DFT results

Formula  Space group  System  Functional  Remark  WF [eV]  experiment
tetragonal tin monophosphide(100) surface  -  d_slab = 11.5 Å  r²SCAN+D3(BJ)  -  4.8  -
LaZn2InAs  P4/nmm  (100) surface, 7.1 Å film  PBE  -  3.9  -
CaGa2(11-20) surface  P6_3/mmc  d_slab = 9.0 Å  r2SCAN  -  3.9  -
Ge2SbScSe5  P3m1  two-dimensional structure, thickness of 2 layers  rev-vdW-DF2  doubtful  4.2  -
Al2CS  R3m  (11-20) surface, 8.5 Å film  r2SCAN  -  4.0  -
ZnNiTe2(10-10) surface  P-3m1  d_slab = 3.7 Å  PBE  -  4.5  -
C (carbon)  R-3m  two-dimensional structure, 1 layer thick  LDA  -  4.5  C (P63/mmc): work function = 4.8 eV (film, 7 layers, Kelvin probe force microscopy in ultra-high vacuum)
GeSb2Te4 (GST124)  R-3m  (10-11) slab, d_slab = 11.0 Å  WC  -  4.4  -
PdTiMoSe6  Cm  two-dimensional structure, thickness of 2 layers  r²SCAN+rVV10  doubtful  5.4  -
TiRuO4  Cmmm  (010) surface, 6.7 Å film  LDA  doubtful  6.2  -
HfS3  -  As substituting for S (4-fold site) in a sheet, 4.17% As  PBEsol  -  5.5  -
D023 hafnium trialuminide(100) surface  I4/mmm  d_slab = 10.0 Å  r²SCAN+rVV10  -  4.4  -
TiVGe2Si2(110) surface  F222  d_slab = 6.2 Å  r2SCAN  -  4.7  -
W  -  (110) film, about 11 Å thick, with Nb for the outermost W  PBE  -  4.6  -
Ti2Mo3  C2/m  (100) surface, 19.0 Å film  RPBE  -  2.7  -
NiPS4  C2/m  two-dimensional structure, thickness of 2 layers  rVV10  -  5.6  -
AgInSn(010) surface  Cm  d_slab = 10.6 Å  PBE+D3(BJ)  -  4.0  -
HfPtSi2(100) surface  Pmn2_1  d_slab = 8.2 Å  AM05  -  4.1  -
VWSi4(010) surface  Cmmm  d_slab = 7.8 Å  PBEsol  -  4.3  -
HfZrTaSe6  -  sheet  r2SCAN  -  5.0  -
NbWS2Se2  Cm  two-dimensional structure, thickness of 2 layers  PBE+D3(BJ)  doubtful  5.8  -
YCoC2(010) surface  Amm2  d_slab = 6.8 Å  PBE  -  4.1  -
ZrTiSi2(010) surface  Pmc2_1  d_slab = 5.2 Å  PBE  -  3.9  -
ZnSnN2 (zinc tin nitride)  P-6m2  (11-20) slab, d_slab = 5.4 Å  LDA  -  4.8  ZnSnN2 (Pna21): work function = 4.04 eV (film, (001) face, UPS)
Al2InGaTeSe3  -  Pb substituting for Al (next to 1 Ga and 3 Se) in a sheet, 1 in 8  r²SCAN+rVV10  doubtful  5.0  -
Mg  Fm-3m  (311) surface, 9.5 Å film  PBEsol+D3(BJ)  -  3.7  Mg (P63/mmc): work function = 3.7 eV (photoelectric)
Hf2Zr2CN3  P-3m1  (11-20) surface, 7.9 Å film  LDA  -  3.3  -
ZrB2 (zirconium diboride)  -  (11-20)-oriented slab, around 8 Å in thickness  r2SCAN  -  4.0  -
W2CSi  P-6m2  (11-20) surface, 10.4 Å film  PBEsol  -  4.6  -
TaS2 (tantalum(IV) sulfide)  R-3m  two-dimensional structure, thickness of 2 layers  rev-vdW-DF2  -  5.2  TaS2 (P63/mmc): work function = 5.6 eV
ZrSi2 (zirconium disilicide)  Fddd  (110) slab, d_slab = 11.0 Å  PBE  -  3.8  ZrSi2 (Cmcm): work function = 3.8 eV (298 K)
TaNbW2S8  -  two-dimensional structure  PBE  -  5.9  -